Calculated properties

We ran DFT-r2SCAN on Ga3Mg3Li (#63) and found that its volume is 19.1 Å^3/atom.
When Ga3CuP2Se2 (#115) (temperature: 600, bands: hse06, carriers: holes, doping: 19) is calculated with AMSET without the carriers' screening of phonons (r2SCAN's bands fitted to HSE06's, without spin-orbit coupling), the AMSET hole drift mobility at T = 600 K is 30 cm² V⁻¹ s⁻¹, the AMSET hole mobility along the second-best axis at 600 K is 37 cm² V⁻¹ s⁻¹, the relative contribution of polar optical phonons to hole scattering in the pure crystal at 600 K is 92 %, the polar optical phonon scattering rate of holes in the pure crystal at 600 K is 71.4 per ps, the AMSET-calculated mobility at 600 K for a hole concentration of 10¹⁹ cm⁻³ is 21 cm² V⁻¹ s⁻¹ and the σ (p = 10¹⁹ cm⁻³, 600 K, AMSET) is 33 S/cm.
When Y3Ni2Zn9 (Immm) is calculated with r2SCAN+rVV10, the crystallographic density Dx is 6.98 g/cm^3, the energy relative to competing phases is 35 meV atom⁻¹, the crystal binding energy relative to isolated atoms is 3.09 eV atom⁻¹ and the N(EF) is 0.58 per eV per atom.
When the (010) surface of PdTl2Se2 (#55) is calculated with DFT-r2SCAN, the ionization potential is 4.44 eV.
When the (310) surface of Ni2Co7 (#63) is calculated with DFT-r2SCAN, the WF is 4.74 eV.
When GaAg2TlSe4 (#82) is calculated with r2SCAN+rVV10, the theoretical energy band gap is 0.10 eV.
We ran DFT-r2SCAN on the (101) surface of OsTaTi4 (#12) and found that its WF is 3.65 eV.
When BeMgTe2 (#122) is calculated with r2SCAN+rVV10, the crystallographic density Dx is 4.37 g/cm^3, the energy relative to competing phases is 38 meV atom⁻¹ and the crystal binding energy relative to isolated atoms is 3.38 eV atom⁻¹.
When InMnTeO6 (#7) is calculated with r2SCAN+U (remark: the magnetic order is undecided), the maximum magnetic moment on an individual atom is 3.37 μB, the Js is 0.00 T and the lowest energy among non-FM spin configurations, referenced to FM is 0.0 meV per magnetic atom.
When CuFeCr4Se8 (F-43m) is calculated with Boltzmann equation in r2SCAN, the ratio of coherence conductivity κc to total lattice thermal conductivity κL at 300 K (BTE with the r2SCAN functional) is 1.93 % and the mean phonon Γ/ω at 300 K (r2SCAN BTE) is 0.70 %.
We ran DFT-r2SCAN on CaSiTeO6 (#149) and found that its magnetic moment is 0.00 μB per atom.
When In6TeO12 (R-3) is calculated with DFT-r2SCAN, the shear modulus of elasticity is 66 GPa and the Young's modulus of elasticity is 175 GPa.
We ran r2SCAN+rVV10 on La6TbSe8 (Fm-3m) (remark: 4f levels left out) and found that its theoretical energy band gap is 0.00 eV.
We ran DFT-r2SCAN on Ba2CaIrO6 (Fm-3m) and found that its volume is 14.7 Å^3/atom. In experiments on Ba2CaIrO6 (Fm-3m), the volume is 14.63 Å³/atom (298 K, diffraction).
We ran r2SCAN+rVV10 on PdTeI2 (#11) and found that its crystallographic density Dx is 6.59 g/cm^3, its crystal binding energy relative to isolated atoms is 2.74 eV atom⁻¹ and its N(EF) is 0.048 per eV per atom.
When BaSi6ON8 (#44) (gap: HSE06, wavelength: 589, thickness: 500) is calculated with an independent-particle absorption spectrum (r2SCAN, shifted to HSE06's gap), the theoretical offset of the absorption edge above Eg is 0.29 eV, the n(589 nm) is 1.98 and the birefringence value (Δn) at λ = 589 nm is 0.011.
When Pb4As3 (#166) is calculated with G₀W₀@r2SCAN, the inelastic lifetime τ of 2 eV electrons in the G0W0 approximation is 14.5 fs, the λ_IMFP of electrons at an energy of 2 eV (G0W0) is 14.3 nm, the λ_IMFP of electrons at an energy of 5 eV (G0W0) is 2.1 nm, the τh at 2 eV (G₀W₀) is 4.2 fs and the G0W0 hole inelastic mean free path at 2 eV is 2.66 nm.
We ran an optimally tuned hybrid (PBE-based) on Tb2SeS2 (#62) (remark: 4f levels left out) and found that its theoretical Eg,dir − Eg,fund (OT hybrid functional) is 0.00 eV, its tuned short-range exact-exchange admixture is 32.2 % and its second central moment of the Wannier function used in the tuning procedure is 2.72 Å².
We ran DFT-r2SCAN on YPO4 (P21/c) and found that its crystallographic density Dx is 4.49 g/cm^3, its energy relative to competing phases is 37 meV atom⁻¹ and its crystal binding energy relative to isolated atoms is 6.39 eV atom⁻¹. As measured, YPO4 (xenotime (zircon type), I41/amd) has a density of 4.307 g/cm³ (299 K, X-ray density, X-ray diffraction).
When AlAsO3 (#148) is calculated with DFT-HSE06, the E_f is -2.19 eV atom⁻¹.
We ran DFT-r2SCAN on Al9Cu3Na (#12) and found that its crystallographic density Dx is 3.73 g/cm^3, its energy relative to competing phases is 44 meV atom⁻¹, its crystal binding energy relative to isolated atoms is 3.57 eV atom⁻¹ and its N(EF) is 0.29 per eV per atom.
When AlSiP3 (#62) is calculated with DFT-r2SCAN, the 1/α at 30.4 nm (TDDFT) is 279.8 nm, the 1/α at 58.4 nm (TDDFT) is 38.7 nm, the 30.4 nm reflectivity calculated with time-dependent DFT is 0.26 % and the 58.4 nm reflectivity calculated with time-dependent DFT is 11.7 %.
We ran DFT-HSE06 on SnTi2PbO6 (#123) and found that its theoretical smallest direct gap is 2.06 eV.
When FeScGe (#189) is calculated with r2SCAN, with independent particles, the imaginary part of the film's refractive index at 248 nm is 2.16 and the real part of the film's complex refractive index at 248 nm is 2.21.
When AlY2S (#63) is calculated with DFT-PBEsol, the logarithmic average phonon frequency ω_log is 11.3 meV, the London magnetic penetration depth of the defect-free crystal is 75 nm, the clean-limit coherence length is 1775 nm and the λep⟨(ħω)²⟩ is 144 meV².
We ran r2SCAN+rVV10 on C (Immm) and found that its magnetic moment is 0.00 μB per atom.
We ran DFT-r2SCAN on Ti9O2N4 (#165) and found that its shear modulus of elasticity is 138 GPa and its Young's modulus of elasticity is 345 GPa.
We ran DFT-r2SCAN on Cr3V3Si2 (#155) and found that its E_f is -0.39 eV atom⁻¹.
We ran DFT-r2SCAN on tetragonal Ni3Ta and found that its magnetic moment is 0.00 μB per atom.
We ran r2SCAN+U on GdFeO3-type GaTbO3 and found that its shear modulus of elasticity is 94 GPa and its Young's modulus of elasticity is 245 GPa.
When In2CdGeAs4 (#121) is calculated with DFT-HSE06, the theoretical smallest direct gap is 0.47 eV.
When LuP3O9 (#9) is calculated with DFT-HSE06, the theoretical energy band gap is 7.64 eV.